DFT results

When orthorhombic SnSTe (#24) is calculated with PBEsol+D3 (remark: doubtful: it relaxed to a cell whose proportions differ from the given one's by over 8%), the volume is 30.9 Å³/atom.

When rhombohedral Pb₄CdSTe₄ (#160) (+1.2% shear strain between [11-20] and [1-100]) is calculated with HSE12s+SOC, the calculated band gap is 0.49 eV.

When langasite-type Ca₃Ga₃Si₂TaO₁₄ is calculated with r²SCAN+D3(BJ), the lowest optical phonon at the zone centre (negative if imaginary) is 46.01 cm⁻¹, the mean electronic relative permittivity is 3.282, the long-wavelength refractive index (mean over directions) is 1.812 and the birefringence (extraordinary less ordinary index) is 0.070.

We ran Stillinger-Weber (force field) on tetragonal ordered Cd₀.₂₅Zn₀.₇₅Se (#115) (remark: without LO-TO splitting) and found that its top optical phonon is 329 cm-1.

When Ba2SrMg2As4 (C2/m) is calculated with r²SCAN, the density is 4.585 g/cm³, the mean distance to the nearest neighbour is 2.830 Å, the lattice constant a is 16.83 Å, the lattice constant b is 4.608 Å, the lattice constant c is 7.116 Å and the β of the conventional cell is 111.1 °.

When tetragonal BaAuAgGe₂ (#119) is calculated with DFT-LDA, the density of states within about 0.2 eV of the Fermi level is 0.364 states/eV per atom.

When A15 Mo3Sn (Pm-3n) (-2% biaxial strain in the (001) plane) is calculated with GGA-PBEsol, the volume is 15.8 Å³/atom.

When monoclinic HgZn₄SeTe₄ (#8) is calculated with vdW-DF3-opt2 (remark: doubtful: the gap is so narrow that the bands may be inverted), the hole mass (harmonic mean over directions) is 0.387 m_e.

When rhombohedral ordered Ga₀.₄Al₀.₆P (#160) (at 1 GPa) is calculated with GGA-PBEsol, the lowest optical phonon at the zone centre (negative if imaginary) is 63.36 cm⁻¹, the mean electronic relative permittivity is 9.148, the long-wavelength refractive index (mean over directions) is 3.025 and the birefringence (extraordinary less ordinary index) is -0.019.

When AuSb (P63/mmc) is calculated with r²SCAN, the density of states within about 0.2 eV of the Fermi level is 0.377 states/eV per atom, the mean Fermi velocity is 8.822 10⁵ m/s, the Drude plasma energy (mean over directions) is 8.030 eV, the Drude plasma energy (in the basal plane) is 7.816 eV, the Drude plasma energy (along c) is 8.441 eV and the resistivity times mean free path, ρλ (mean over directions) is 9.398 10⁻¹⁶ Ω m².

We ran GGA-PBEsol on face-centered tetragonal indium (-0.8% uniaxial strain along [110]) and found that its density of states within about 0.2 eV of the Fermi level is 0.422 states/eV per atom, its mean Fermi velocity is 15.82 10⁵ m/s, its Drude plasma energy (mean over directions) is 10.54 eV, its resistivity times mean free path, ρλ (mean over directions) is 7.322 10⁻¹⁶ Ω m², its energy relative to the unstrained cell is 0.268 meV/atom and its uniaxial stress, positive in tension is -0.437 GPa. Experiment gives unstrained In (I4/mmm) a plasma energy of 10.9 eV (unrestricted Drude plus two-Lorentz fit).

When orthorhombic ZrTi₂SiO₈ (#65) is calculated with HSE, the density is 4.650 g/cm³, the mean distance to the nearest neighbour is 1.877 Å, the lattice constant a is 6.338 Å, the lattice constant b is 6.484 Å, the lattice constant c is 5.962 Å and the mean distance from the Si site to its 6 nearest neighbours is 1.813 Å.

When tetragonal YGeS (#129) is calculated with HSE, the density of states within about 0.2 eV of the Fermi level is 0.261 states/eV per atom.

We ran GGA-PBEsol on cubic CuSnBi (#216) and found that its energy of formation is 0.06 eV/atom.

When tetragonal HfNb₂CN₂ (#107) is calculated with optB88-vdW, the density of states within about 0.2 eV of the Fermi level is 0.313 states/eV per atom.

We ran DFT-LDA on tetragonal Cd₄SnS₅ (#139) and found that its volume is 19.8 Å³/atom.

When cubic PdNiSb (#216) is calculated with DFT-LDA, the energy of formation is -0.23 eV/atom.

When InGaSSe (C2/m) is calculated with rVV10, the volume is 25.5 Å³/atom.

When orthorhombic CaMgS₂ (#63) is calculated with r²SCAN, the mean electron mass is 0.57 m_e.

When tetragonal BaHgAsH (#129) is calculated with MGGAC, the density of states within about 0.2 eV of the Fermi level is 0.058 states/eV per atom.

When tetragonal Al₄NP₃ (#115) is calculated with SG4 (remark: doubtful), the mean electronic relative permittivity is 8.898 and the long-wavelength refractive index (mean over directions) is 2.983.

We ran r²SCAN on Y2CN2O2 (P63/mmc) and found that its lattice constant a is 3.706 Å, its lattice constant c is 16.38 Å, its density is 4.258 g/cm³ and its mean distance to the nearest neighbour is 1.798 Å.

We ran SevenNet-l3i5 (machine-learned potential) on CdBeZn2O4 (I-42m) (remark: without LO-TO splitting) and found that its top optical phonon is 671 cm-1.

We ran GGA-PBEsol on tetragonal PbZn₃O₄ (#115) and found that its lowest optical phonon at the zone centre (negative if imaginary) is 31.71 cm⁻¹.